First-principles data

Crystal, Symmetry, Case, Functional, Remark, Result, expt.
luzonite-type InGa3P4, P-43m, -, PET-OMAD-S (machine-learned potential), -, "G_Hill 38.88 GPa; modulus of elasticity (Hill average) 99.42 GPa; highest zone-center phonon frequency of the computed cell 346.9 cm^-1; mixing energy relative to InP and GaP in the F-43m structure 18.98 meV per atom; νH 0.278; theoretical Vickers hardness (Hv, empirical model) 5.872 GPa", -
AlB2-type zirconium diboride, "P6/mmm, hexagonal", -, DFT (PBEsol), without LO-TO splitting, highest-frequency Γ mode without LO–TO splitting 787 cm^-1, -
PdCuSn2, "P-3m1, trigonal", -, r2SCAN meta-GGA, -, "elastic modulus C13 76.29 GPa; elastic modulus C33 164.4 GPa; elastic modulus C44 61.58 GPa; orientationally averaged unscreened plasma frequency 7.404 eV; bare in-plane plasma frequency ωp,ab 7.883 eV; intraband plasma frequency ωp (E ∥ c) 6.338 eV", -
B3 beryllium selenide, -, -, PET-OMAD-S+D3(BJ) (machine-learned potential), -, "orientation-averaged phonon thermal conductivity at 300 K 120.1 W/m-K; κl,avg (300 K, no isotope scattering) 260.2 W/m-K", -
NbTa2C3, "P-3m1, trigonal", at the lattice parameters of HfTa2C3, DFT (PBE), -, density of states within about 0.2 eV of the Fermi energy 0.332 states/eV per atom, -
Na (sodium), "Im-3m, cubic", shear strain of +2.25% between the [110] and [001] directions, DFT (PBE), -, density of states within about 0.2 eV of the Fermi energy 0.458 states/eV per atom; Fermi-surface average of vF 10.73 10⁵ m/s; orientationally averaged unscreened plasma frequency 6.052 eV; (ρλ)_avg over directions 13.92 10⁻¹⁶ Ω m²; energy relative to the unstrained structure 0.209 meV per atom; stress in shear 0.109 GPa, "unstrained Na (Im-3m): plasma energy 5.91 eV (from optical plasma edge, core polarisation neglected)"
Nb2IrCu, Pmm2, -, r2SCAN meta-GGA, -, density of states within about 0.2 eV of the Fermi energy 0.804 states/eV per atom; Fermi-surface average of vF 3.400 10⁵ m/s; orientationally averaged unscreened plasma frequency 4.645 eV; (ρλ)_avg over directions 10.13 10⁻¹⁶ Ω m², -
HfPt2Sn, Fm-3m, -, MACE-MPA-0 (machine-learned potential), -, lowest Γ-point phonon frequency excluding acoustic modes (imaginary reported as negative) 17.65 cm^-1, -
NaAlGa, "P4/nmm, tetragonal", -, DFT (PBEsol), doubtful, ρph(300 K) in the ab plane 16.20 μΩ·cm; electron-phonon coupling parameter 0.566; mean free path le of conduction electrons at 300 K 8.498 nm, -
VN (vanadium nitride), "P-6m2, hexagonal", at the lattice parameters of TaN, PET-OMAD-S (machine-learned potential), -, bulk modulus 115 GPa, "VN (Fm-3m): bulk modulus 267.7 GPa (film, from elastic constants measured by line-focus acoustic microscopy)"
Ni3SnIn2, P-6m2, -, MACE-MPA-0 (machine-learned potential), -, G_Hill 48.68 GPa; modulus of elasticity (Hill average) 124.7 GPa; elastic modulus C11 159.9 GPa; elastic modulus C12 71.81 GPa; elastic modulus C13 48.44 GPa; elastic modulus C33 196.4 GPa, -
KCl (potassium chloride), -, -, DFT (PBE), -, G_Hill 9.32 GPa; modulus of elasticity (Hill average) 23.53 GPa; elastic modulus C11 36.96 GPa; elastic modulus C12 6.32 GPa; elastic modulus C44 6.60 GPa; highest zone-center phonon frequency of the computed cell 138.1 cm^-1, "shear modulus 9.51 GPa (isotropic average of measured elastic constants), Young's modulus 24 GPa (single crystal, 298 K, forged), C11 40.95 GPa (sylvite, single crystal, 298 K), C12 7.05 GPa (adiabatic), C44 6.3 GPa (cubic, single crystal)"
wurtzite cadmium sulfide, "P6_3mc, hexagonal", pressure: 4 GPa, HSE06@PBE, -, computed VBM–CBM gap 2.26 eV, CdS (P63mc) at ambient pressure: band gap 2.42 eV
rutile-type silica, -, -, HSE06@PBE, -, computed VBM–CBM gap 7.52 eV, "optical gap 8.75 eV (single crystal, 290 K, optical absorption threshold)"
NbAs2 (niobium diarsenide), "C2/m, monoclinic", -, PET-OMAD-S (machine-learned potential), -, average volume per atom 17.8 A^3/atom, "volume 18.01 Å³/atom (295 K, diffraction)"
PtTe, "P6_3/mmc, hexagonal", -, DFT (PBEsol), -, ρ(300 K) 24.1 μΩ·cm, -